{"compound": "SnGe", "space_group": "F-43m", "system": "at 4 GPa", "method": "DFT (PBEsol)", "volume per atom [Å3/atom]": 27}
{"compound": "rutile MgF2", "space_group": "P42/mnm", "system": "-1.2% (001) biaxial strain", "method": "PBE+D3", "remark": "without LO-TO splitting", "maximum zone-center phonon frequency (no LO-TO splitting) [1/cm]": 523, "expt.": "unstrained MgF2 (P42/mnm): highest zone-centre phonon = 515 cm⁻¹ (polarized Raman scattering at room temperature)"}
{"compound": "VWO4", "space_group": "Pmma", "system": "-0.5% strain applied along the [100] axis", "method": "DFT (PBE)", "average DOS within approximately ±0.4 eV of the Fermi level [states/eV per atom]": 0.516, "degree of spin polarisation around EF [%]": 29.62, "largest local spin magnetic moment μ_spin [Bohr magnetons]": 1.393, "E_strain [meV atom⁻¹]": 0.075, "σ (uniaxial, tension positive) [GPa]": -0.166}
{"compound": "Fe2Co3Cu3", "space_group": "P4mm", "system": "+3.6% biaxial strain in the (001) plane", "method": "SevenNet-0 (machine-learned potential)", "volume per atom [Å3/atom]": 12}
{"compound": "CuBiO2", "space_group": "P4mm", "system": "at 2 GPa", "method": "DFT (PBEsol)", "dilatation ΔV/V [%]": -2.982}
{"compound": "β-Si3N4", "method": "WC", "softest optical mode frequency at q = 0 (negative if unstable) [1/cm]": 173.6}
{"compound": "GaInAsP", "space_group": "Cm", "system": "-3% biaxial (010) strain at constant perpendicular cell length", "method": "DFT (PBEsol)", "average nearest-neighbor distance [Å]": 2.388, "shortest Ga–neighbor distance in the first coordination shell [Å]": 2.305, "distance from gallium to the furthest atom in its first coordination sphere [Å]": 2.456}
{"compound": "HfSiO4", "space_group": "P-4m2", "system": "under 5 GPa pressure", "method": "DFT (PBE)", "volume per atom [Å3/atom]": 10, "expt.": "HfSiO4 (I41/amd) at ambient pressure: volume = 10.73 Å³/atom (diffraction)"}
{"compound": "Sn3S4Se2", "system": "free-standing 2D crystal, biaxially strained in plane by +1.5%", "method": "GLLB-SC", "harmonic average of the effective mass of holes over crystal directions [m_e]": 0.526}
{"compound": "TlAu2Y", "space_group": "Fm-3m", "system": "under 0.5 GPa pressure", "method": "DFT (LDA)", "calculated VBM–CBM gap [eV]": 0.0}
{"compound": "Al5Cu3Pt2", "space_group": "P4/mmm", "method": "PET-OMat-S (machine-learned potential)", "elastic stiffness constant C44 [GPa]": 72.96}
{"compound": "GeSi5N8", "space_group": "R-3m", "method": "GFN1-xTB (tight binding)", "volume per atom [Å3/atom]": 9}